First-principles data

Q: What does DFT-HSE06 give for La2LuScO6 (P-6m2) (on the lattice of Y2LuScO6)?
A: The calculated minimum direct band gap is 5.184 eV.

Task: estimate the DFT (LDA) result for LuAl2GaO6 (R3).
Answer: calculated minimum direct band gap 4.038 eV

Task: estimate the DFT-r2SCAN result for PtAl (R-3m).
Answer: longitudinal sound velocity vl (polycrystalline) 4.703 km/s, vt (polycrystal) 2.240 km/s and Debye characteristic temperature from elastic data 305.6 K

Q: What does PET-OMat-S (machine-learned potential) give for YSc2GaN4 (I-4m2)?
A: The volume is 12.1 Å3/atom.

Task: estimate the vdW-DF result for a two-dimensional structure of copper bromide (CuBr).
Answer: ionization potential 5.64 eV

Q: What does WC give for cobalt nickel silicide (Co3NiSi8) (R-3m, No. 166)?
A: The electronic DOS in a window of about ±0.4 eV centered on the Fermi energy is 0.265 states/eV per atom.

Task: estimate the GW (G0W0 from PBE) result for ordered Sc0.25In0.5Ga0.25N (Cm, No. 8) ((001)-plane biaxial strain: -1.5%).
Answer: calculated energy band gap 1.67 eV

Q: What does DFT-r2SCAN give for indium aluminum antimonide (In2AlSb3) (I-4m2, No. 119) ((001)-plane biaxial strain: +0.5%)?
A: The volume is 33.4 Å3/atom.

Task: estimate the DFT-PBE result for rocksalt ZrN.
Answer: C44 119.6 GPa, VRH Poisson's ratio 0.251, longitudinal sound velocity vl (polycrystalline) 7.937 km/s, vt (polycrystal) 4.576 km/s and Debye characteristic temperature from elastic data 656.0 K
Measurements on ZrN (Fm-3m) find a C44 of 138 GPa (295 K, neutron scattering), a Poisson's ratio of 0.25 and a Debye temperature of 515 K (B1, calorimetric, computed per mole of metal atoms, not per mole of all atoms, low-temperature specific heat).

Task: estimate the DFT-PBEsol result for NiCdGa4Bi4 intermetallic (C222, No. 21) (at a pressure of 4.5 GPa).
Answer: electronic DOS in a window of about ±0.2 eV centered on the Fermi energy 0.463 states/eV per atom

Task: estimate the PBE+D3(BJ) result for ordered NbWSe3.5Te0.5 (Cm, No. 8) ((100)-plane biaxial strain: -3%).
Answer: a 26.44 Å, lattice constant b 3.281 Å, c 5.678 Å, mass per unit volume 8.523 g/cm³, average distance from each atom to its closest neighbor 2.555 Å and shortest Te–X distance (X in the first shell) 2.729 Å

Q: What does DFT-PBE give for cerium lanthanum tantalum selenide (CeLaTa2Se2) (P4mm, No. 99)?
A: The electronic DOS in a window of about ±0.2 eV centered on the Fermi energy is 1.352 states/eV per atom.

Q: What does DFT-PBE give for copper zinc oxide (CuZn3O4) (C2/m, No. 12) ((001)-plane biaxial strain: -0.5%)?
A: The highest spin magnetic moment among all atomic sites is 0.619 Bohr magnetons.

Q: What does PET-MAD-S 1.6 (machine-learned potential) give for PdPtSbCd (P3m1, No. 156)?
A: The bulk modulus is 109 GPa.

Task: estimate the PBEsol+U result for Y2PbTiO6 (R32).
Answer: hole effective mass (harmonic mean over directions) 3.759 mₑ

Q: What does DFT-PBE give for Co6ZrSiGe5 (P6mm, No. 183) (at a pressure of 10 GPa)?
A: The calculated energy band gap is 0.00 eV.